First-principles data

- NaB3O5 [Pna21]: r2SCAN+rVV10 V/N 9.6 Å³ per atom; vs expt.: NaB3O5 (P21/c): volume 11.12 Å³/atom (diffraction)
- tricalcium tellurate [R-3, rhombohedral]: r2SCAN+rVV10 V/N 13.9 Å³ per atom
- Mg4Fe7In(SO4)8F8 [P-1, triclinic]: r2SCAN+U V/N 12.4 Å³ per atom
- LiV2SbOF14 [Cc, monoclinic]: r2SCAN+U+rVV10 V/N 12.4 Å³ per atom